Computed values

[SCAN] monoclinic AuAgS4 [P2/c] (remark: doubtful: it includes the strain energy of another functional's geometry): formation energy = -0.11 eV/atom
[PBEsol] tetragonal Cr4CN [I-4m2]: volume = 9.5 Å³/atom
[evGW@r2SCAN] monoclinic Ge2Sb4SeTe7 [Pm], +1.12% [010]/[001] shear strain (remark: doubtful): theoretical band gap = 0.41 eV
[PBEsol] tetragonal LiNi2Al [P4/mmm]: volume = 11.1 Å³/atom
[HSE06] tetragonal NaLuO2 [I41/amd], constrained to the NaTbO2 lattice: theoretical smallest direct gap = 5.276 eV
[PBEsol+DMFT] hexagonal Y3Co2In3 [P-62m]: largest lasting moment of a d shell in the paramagnet = 0.373 μB, largest instantaneous moment of a d shell = 1.474 μB, mass enhancement of the quasiparticles = 1.365
[TPSS] rhombohedral In6WO12 [R-3], under uniaxial strain of +1.2% in the [0001] direction: energy relative to the unstrained cell = 0.932 meV/atom, uniaxial stress, positive in tension = 2.266 GPa
[PET-OMat-S (machine-learned potential)] rhombohedral WTa2Co [R-3m]: volume = 16.1 Å³/atom
[rVV10] rhombohedral TaTe2 (tantalum ditelluride) [R3m], under 6 GPa pressure: theoretical band gap = 0.00 eV [lab value: TaTe2 (C2/m) at ambient pressure: band gap = 0 eV (metallic, no gap)]
[r2SCAN+rVV10] trigonal NbMo2Se2Te4 [P3m1]: density of states within about 0.2 eV of the Fermi level = 0.494 states/eV per atom
[r2SCAN] Ta4IrCu3 [Pmmm], +0.75% uniaxial strain along [010]: density of states within about 0.2 eV of the Fermi level = 0.731 states/eV per atom, energy relative to the unstrained cell = 0.172 meV/atom, uniaxial stress, positive in tension = 0.673 GPa
[r2SCAN] monoclinic CoAg [P21/m]: volume = 14.4 Å³/atom
[GFN1-xTB (tight binding)] monoclinic ZrW2MoSe3S5 [Pm] (remark: doubtful: it relaxed to a cell whose proportions differ from the given one's by over 8%): volume = 18.9 Å³/atom
[r2SCAN+rVV10] monoclinic PbC2O4 (lead oxalate) [C2/c]: formation energy = -1.34 eV/atom [lab value: PbC2O4 (P-1): formation enthalpy = -851.4 kJ/mol, or -1.261 eV/atom (298 K)]
[r2SCAN] tetragonal Ni9GeSb2 [P4/mmm], under uniaxial strain of -1% in the [001] direction: volume = 12.0 Å³/atom
[PET-OMat-S (machine-learned potential)] Fe2Co3Al [C2/m]: formation energy = -0.17 eV/atom